In<sub>4</sub>NPSb<sub>2</sub> (space group I-4) was studied in PET-OMat-S (machine-learned potential), where its formation energy equals -0.01 eV atom⁻¹.

Measurements on HfB2 (P6/mmm) find a formation enthalpy of -80 kcal/mol (298 K). AlB2-type HfB2 (space group P6/mmm) was studied in RPA@r²SCAN, where its formation energy equals -1.03 eV atom⁻¹.

Ga<sub>2</sub>SiTe (space group I-42d) was studied in HISS+SOC, where its theoretical bandgap equals 1.46 eV.

AgZnScSe<sub>3</sub> (space group Cm) was studied in DFT (r2SCAN) (remark: without LO-TO splitting), where its maximum zone-center phonon frequency (no LO-TO splitting) equals 296 cm-1.

B<sub>4</sub>PAsSb<sub>2</sub> (space group Amm2) was studied in vdW-DF3-opt2, where its theoretical direct gap E<sub>g</sub>,dir equals 0.773 eV.

CdGaAlSSe<sub>3</sub> (space group P1) (under biaxial strain of +1% in the (001) plane) was studied in hybrid DFT (HSE06), where its theoretical direct gap E<sub>g</sub>,dir equals 2.895 eV, its total energy per atom referenced to zero strain equals 0.693 meV/atom and its average in-plane stress (σ<sub>xx</sub> + σ<sub>yy</sub>)/2 (tensile > 0) equals 0.430 GPa.

Pb<sub>3</sub>Zn<sub>2</sub>Te<sub>5</sub> (space group I-4m2) was studied in AK13, where its hole effective mass (harmonic mean over directions) equals 0.714 m_0.

Within PET-MAD-S 1.6+D3(BJ) (machine-learned potential), NaSe (space group R3m) is found to have a volume per atom of 24.7 Å3/atom.

Measurements on Hg0.5Zn0.5C2N2S2 (I-4) find a volume of 19.51 Å³/atom (293 K, diffraction). Within r²SCAN+SOC, ordered Hg<sub>0.5</sub>Zn<sub>0.5</sub>C<sub>2</sub>N<sub>2</sub>S<sub>2</sub> (space group I-4) is found to have a volume per atom of 20.3 Å3/atom.

Within hybrid DFT (HSE06), Al3BN2P2 (space group P-4m2) (+2.4% biaxial strain in the (001) plane) (remark: without LO-TO splitting) is found to have a maximum zone-center phonon frequency (no LO-TO splitting) of 722 cm-1.

When SnO2 (tetragonal, P42/mnm) is measured, the band gap is 3.54 eV (300 K). Within hybrid DFT (HSE06), SnO<sub>2</sub> (space group P1) is found to have a theoretical bandgap of 4.08 eV.

Within vdW-DF-cx, Ti<sub>2</sub>NbMo<sub>3</sub>N<sub>6</sub> (space group R3) is found to have a theoretical bandgap of 0.00 eV.

As measured, LaZn (Pm-3m) has a volume of 26.37 Å³/atom (diffraction). LaZn (space group Imma) was studied in DFT (PBEsol), where its volume per atom equals 23.9 Å3/atom.

Fe<sub>2</sub>BiSbO<sub>8</sub> (space group Immm) (uniaxially strained by +0.8% along [100]) was studied in DFT (r2SCAN) (remark: without LO-TO splitting), where its maximum zone-center phonon frequency (no LO-TO splitting) equals 703 cm-1.

SrCaAuAs (space group F-43m) was studied in PBEsol on HSE06 bands+SOC, where its orientation-averaged electron mobility at 300 K equals 317.7 cm²/Vs and its μ<sub>p</sub> at 300 K (isotropic average) equals 501.7 cm²/Vs.

Within mBEEF, AgCuCdSiTe4 (space group I-4) (-1% biaxial strain in the (110) plane) is found to have a total energy per atom referenced to zero strain of 2.104 meV/atom and an average in-plane stress (σ<sub>xx</sub> + σ<sub>yy</sub>)/2 (tensile > 0) of -0.829 GPa.